DFT results

formula  space group  case  functional  result  lab value
orthorhombic BaH₂  -  -  PBEsol  density 4.398 g/cm³; mean distance to the nearest neighbour 2.627 Å; lattice constant a 6.641 Å; lattice constant b 4.112 Å; lattice constant c 7.707 Å; mean distance from the Ba site to its 9 nearest neighbours 2.740 Å  density 4.16 g/cm³, a = 6.81, b = 4.168, c = 7.87 Å (powder X-ray diffraction, on the paper's own axes)
WC-type NbN  P-6m2  -  PBE  density 8.169 g/cm³; mean distance to the nearest neighbour 2.231 Å; lattice constant a 2.954 Å; lattice constant c 2.875 Å; shortest distance from Nb to another atom 2.231 Å  a = 2.95, c = 2.772 Å (WC type, N-deficient, NbN0.80-NbN0.90); NbN (δ, cubic, B1 (rock-salt), Fm-3m): density 8.47 g/cm³ (calculated from X-ray lattice constants)
Cs₃NbO₈  I4̄2m  -  r²SCAN  density 4.492 g/cm³; mean distance to the nearest neighbour 1.902 Å; lattice constant a 7.438 Å; lattice constant c 8.280 Å; mean distance from the Cs site to its first shell of neighbours 3.220 Å  a = 7.395 Å (powder X-ray diffraction)
CNVZr  P3m1  -  PBEsol  density 6.587 g/cm³; mean distance to the nearest neighbour 2.155 Å; lattice constant a 2.969 Å; lattice constant c 5.553 Å; mean distance from the Zr site to its 6 nearest neighbours 2.301 Å  -
Au₂Be  I4/mmm  -  PBEsol  density 15.95 g/cm³; mean distance to the nearest neighbour 2.497 Å; lattice constant a 2.910 Å; lattice constant c 9.908 Å; mean distance from the Be site to its 10 nearest neighbours 2.580 Å  -
CNb  F4̄3m  -  PBEsol  density 6.329 g/cm³; mean distance to the nearest neighbour 2.075 Å; lattice constant a 4.793 Å; mean distance from the Nb site to its 4 nearest neighbours 2.075 Å  CNb (face-centred cubic, Fm-3m): density 7.85 g/cm³ (theoretical density)
YGe2SbTe5  P3m1  -  rVV10  density 5.787 g/cm³; mean distance to the nearest neighbour 3.016 Å; lattice constant a 4.348 Å; lattice constant c 17.42 Å; mean distance from the Y site to its 6 nearest neighbours 3.103 Å  -
AsBrCaMg  Pmm2  -  PBE  density 2.717 g/cm³; mean distance to the nearest neighbour 2.706 Å; lattice constant a 4.589 Å; lattice constant b 4.759 Å; lattice constant c 6.135 Å; mean distance from the Br site to its 4 nearest neighbours 2.931 Å  -
GeN₄Sn₂  Pm  -  PBEsol  density 5.865 g/cm³; mean distance to the nearest neighbour 1.937 Å; lattice constant a 8.294 Å; lattice constant b 3.309 Å; lattice constant c 8.567 Å; β of the conventional cell 118.2 °  -
CoO₃Sc  R3̄c  -  PBEsol  density 5.456 g/cm³; mean distance to the nearest neighbour 1.914 Å; lattice constant a 5.196 Å; lattice constant c 11.86 Å; mean distance from the Sc site to its 9 nearest neighbours 2.372 Å  -
ordered ReS₀.₅Se₁.₅  P6̄m2  -  PBE+D3(BJ)  density 9.672 g/cm³; mean distance to the nearest neighbour 2.485 Å; lattice constant a 3.167 Å; lattice constant c 25.36 Å; mean distance from the Re site to its 6 nearest neighbours 2.504 Å  -
O₆Si₂Ti  C222  P2 order with 33% unlike pairs  PBE  density 2.310 g/cm³; mean distance to the nearest neighbour 1.676 Å; lattice constant a 5.303 Å; lattice constant b 9.156 Å; lattice constant c 11.85 Å  -
AlN₄Nb₃  Pm3̄m  -  PBE  density 7.152 g/cm³; mean distance to the nearest neighbour 2.190 Å; lattice constant a 4.379 Å; mean distance from the Al site to its 6 nearest neighbours 2.190 Å  -
Zr3C2N  P-31m  -  PBEsol  density 6.947 g/cm³; mean distance to the nearest neighbour 2.309 Å; lattice constant a 5.619 Å; lattice constant c 5.449 Å  -
Te₃Zr  P2₁/m  -  r²SCAN+D3(BJ)  density 6.714 g/cm³; mean distance to the nearest neighbour 2.899 Å; lattice constant a 5.889 Å; lattice constant b 3.933 Å; lattice constant c 10.22 Å; β of the conventional cell 97.74 °  density 6970 kg/m³, or 6.97 g/cm³, a = 5.892, b = 3.923, c = 10.097 Å (powder X-ray diffraction, on the paper's own axes)
In₅LiTe₈  C2  -  PBEsol  density 5.575 g/cm³; mean distance to the nearest neighbour 2.771 Å; lattice constant a 8.766 Å; lattice constant b 12.38 Å; lattice constant c 8.795 Å; β of the conventional cell 90.31 °  -